Computed values

Experiment gives SnSe (Fm-3m) a volume of 27.27 Å³/atom (diffraction). Calculations on alpha-SnSe (space group Pnma) with vdW-DF3-opt2 yield an average volume per atom of 27.0 Å3/atom. Calculations on monoclinic NiCoSnO₅ (space group No. 14) with r2SCAN+U+rVV10 yield an average volume per atom of 9.9 Å3/atom. Calculations on trigonal Rh₂OS₂ (space group No. 154) with r2SCAN+rVV10 yield a calculated E_gap of 0.90 eV. With r2SCAN+rVV10, we obtain for triclinic GeV₂S₅ (space group No. 2) a ρ of 3.77 g/cm^3, an energy above the convex hull of competing phases of 81 meV atom⁻¹ and a crystal binding energy relative to isolated atoms of 4.52 eV/atom. With r²SCAN, we obtain for monoclinic LaCoHf₂N₄ (space group No. 13) (ISPIN = 1) a ΔE_f of -1.15 eV/atom. Calculations on triclinic LuMg(NO₃)₅ (space group No. 1) with G0W0@r2SCAN yield a G0W0-corrected r2SCAN minimum direct band gap of 8.35 eV and a direct QP gap minus fundamental QP gap (G_0W_0 from r2SCAN) of 0.07 eV. With r²SCAN, we obtain for cubic Zr₃MoN₆ (space group No. 206) a ΔE_f of -1.31 eV/atom. With HSE, we obtain for trigonal AlTiTaO₆ (space group No. 150) a calculated E_gap of 4.50 eV.